First-principles data

Q: What does GW (G0W0@r2SCAN) give for HgGa2Si2Se2 [R-3m] (start: r²SCAN)?
A: The calculated band gap is 1.95 eV.

Task: estimate the hybrid DFT (HSE06) result for MgSc3NOF12 [R3m].
Answer: calculated band gap 3.30 eV

Q: What does hybrid DFT (HSE06) give for LaLuSc2Te6 [Cmc21]?
A: The calculated band gap is 1.18 eV.

Q: What does DFT (r2SCAN) give for Pd5TlAs [P4/mmm]?
A: The calculated band gap is 0.00 eV.

Q: What does hybrid DFT (HSE06) give for Mg2NbO2F3 [Pnma]?
A: The calculated band gap is 0.74 eV.

Task: estimate the DFT (r2SCAN) result for Mg2VN2 [P-3m1].
Answer: calculated band gap 0.00 eV

Task: estimate the DFT (r2SCAN) result for Ga13Sb8P5 [I-4].
Answer: calculated band gap 0.90 eV

Q: What does DD-RSH-CAM with spin-orbit coupling give for Be5GeAs2Se4 [P-4m2]?
A: The calculated band gap is 2.57 eV.

Task: estimate the hybrid DFT (HSE06) result for LuRhGe2 [Pnma].
Answer: calculated band gap 0.00 eV

Q: What does r2SCAN+rVV10 give for Ca5AsS4 [I4/m]?
A: The calculated band gap is 0.00 eV.

Q: What does DD-RSH-CAM with spin-orbit coupling give for BaMg(TeO3)2 [Pnma]?
A: The calculated band gap is 6.35 eV.

Task: estimate the r2SCAN+U result for KNi4O8 [I4/m].
Answer: calculated band gap 0.00 eV

Task: estimate the r2SCAN+U result for V2W2O11 [Cmm2].
Answer: calculated band gap 1.44 eV

Measurements on NaAsSe2 (Pc) find a band gap of 1.75 eV (powder, optical absorption edge).
Task: estimate the DD-r2SCANH with spin-orbit coupling result for γ-NaAsSe2.
Answer: calculated band gap 2.04 eV

In experiments on BaAg2SiS4 (I-42m), the band gap is 2.2 eV (tetragonal).
Task: estimate the hybrid DFT (HSE06) result for BaAg2SiS4 [I-42m].
Answer: calculated band gap 2.02 eV

Q: What does hybrid DFT (HSE06) give for Li2Te [P63/mmc]?
A: The calculated band gap is 2.79 eV.